Simulation summary

When CdSnS$_{2}$ (space group #160) is calculated with GW (G0W0@PBE), the calculated E$_{g}$^dir is 1.257 eV.
When chromium trioxide (space group #40) (uniaxial strain ∥ [100]: +1%) is calculated with DFT-LDA (remark: doubtful), the harmonic average of the effective mass of holes over crystal directions is 2.108 m_e.
We ran PET-OMat-S (machine-learned potential) on Si5C4Ge (space group Imm2) and found that its atomic volume is 12.1 Å^3/atom.
When CoIrGeSi (space group #31) is calculated with DFT (PBE) (remark: doubtful: it relaxed to a cell whose proportions differ from the given one's by over 8%), the atomic volume is 14.1 Å^3/atom.
When Mn$_{2}$NiAuSb$_{2}$ (space group #160) (+1% equibiaxial strain in (0001), other strain components zero) is calculated with PET-OMat-S (machine-learned potential), the strain energy is 2.389 meV/atom and the average in-plane stress (tensile positive) is 1.907 GPa.
We ran BLYP on IrAu (space group Pm-3m) and found that its DOS within ~0.2 eV of E$_{F}$ is 1.840 states/eV per atom and its maximum spin magnetic moment on a single atom is 0.000 μ_B.
When Sr$_{2}$RuO$_{2}$S$_{2}$ (space group #44) ((001)-plane biaxial strain: +1%) is calculated with r2SCAN meta-GGA, the maximum distance from S to its first-shell neighbors is 3.346 Å and the strain component in the direction normal to (001) is -0.622 %.
When SnGe (space group #194) is calculated with DFT (PBE), the DOS at the Fermi level is 0.465 states/eV per atom, the G$_{VRH}$ is 12.96 GPa, the E$_{VRH}$ is 35.63 GPa and the relative energy E$_{rel}$ (reference: C2/m structure) is 43.40 meV/atom.
Experimentally, CrSb2 (phase not stated) has an ordered moment of 1.94 μB (for Cr, 4 K, neutron diffraction). When chromium diantimonide (space group #43) is calculated with DFT (PBE), the DOS within ~0.4 eV of E$_{F}$ is 0.324 states/eV per atom and the maximum spin magnetic moment on a single atom is 2.630 μ_B.
When a two-dimensional structure of MoSeTe (biaxial strain ε$_{∥}$ = +2.4%) is calculated with AM05 (remark: doubtful), the ionization energy is 5.57 eV.
When CaIn$_{2}$C$_{2}$ (space group #10) is calculated with r2SCAN meta-GGA (remark: doubtful), the ⟨d$_{NN}$⟩ is 2.274 Å.
When rhombohedral BiAlO$_{3}$ (space group #161) ((0001)-plane biaxial strain: -0.75%) is calculated with r2SCAN meta-GGA, the atomic volume is 11.0 Å^3/atom.
When Ta$_{2}$WC$_{3}$ (space group #12) (+1% equibiaxial strain in (001), other strain components zero) is calculated with PET-OMAD-S (machine-learned potential), the strain energy is 4.776 meV/atom and the average in-plane stress (tensile positive) is 7.020 GPa.
We ran DFT (PBE) on VNi2B12 (space group C2/c) and found that its maximum spin magnetic moment on a single atom is 0.000 μ_B.
We ran DFT (PBE) on Ca$_{2}$FeTaO$_{6}$ (space group #123) and found that its magnetic moment is 0.35 Bohr magnetons per atom.
Measurements on ThB6 (Pm-3m) find a band gap of 0 eV (CaB6 type, a metal, no gap). We ran optB86b-vdW on thorium hexaboride (space group #221) and found that its calculated band gap E$_{g}$ is 0.00 eV.
When SnZnO$_{2}$ (space group #99) (at p = 1.5 GPa) is calculated with DFT-LDA, the harmonic average of the effective mass of holes over crystal directions is 0.811 m_e.
We ran PET-OMat-S (machine-learned potential) on TaTiSi2 (space group R-3m) and found that its atomic volume is 16.8 Å^3/atom.
We ran DFT-LDA on ZrPtGe (space group #216) and found that its elastic constant C$_{44}$ is 80.60 GPa, its Poisson's ratio (Voigt–Reuss–Hill average) is 0.331, its v$_{L}$ (polycrystal) is 4.972 km/s, its transverse sound velocity v$_{t}$ of the polycrystalline aggregate is 2.499 km/s and its Debye characteristic temperature from elastic data is 313.1 K.
When Bi$_{2}$Sb$_{2}$SeTe$_{5}$ (space group #160) ((0001)-plane biaxial strain: -0.75%) is calculated with MACE-MPA-0+D3(BJ) (machine-learned potential), the strain energy is 0.638 meV/atom and the average in-plane stress (tensile positive) is -0.434 GPa.
As measured, BaRuO3 (Pm-3m) has a = 4.006 Å (powder X-ray diffraction). We ran DFT (PBEsol) on cubic perovskite barium ruthenate and found that its theoretical density is 7.567 g/cm³, its ⟨d$_{NN}$⟩ is 2.153 Å, its length of lattice vector a is 3.976 Å and its mean distance between the ruthenium site and the 6 closest atoms is 1.988 Å.
Measurements on unstrained CaMg2Sb2 (P-3m1) find a volume of 28.51 Å³/atom (diffraction). We ran DFT (PBEsol) on CaMg$_{2}$Sb$_{2}$ (space group #164) ((10$\bar{1}$0)-plane biaxial strain: +2.4%) and found that its atomic volume is 28.7 Å^3/atom.
When Hf$_{2}$ZrTiO$_{8}$ (space group #115) is calculated with DFT (PBE) (remark: doubtful: the differences between the cells may be largely numerical noise or rounding), the harmonic average of the effective mass of holes over crystal directions is 1.222 m_e.
When WNb (space group #221) (at p = 16 GPa) is calculated with PET-MAD-S 1.6 (machine-learned potential), the atomic volume is 15.6 Å^3/atom.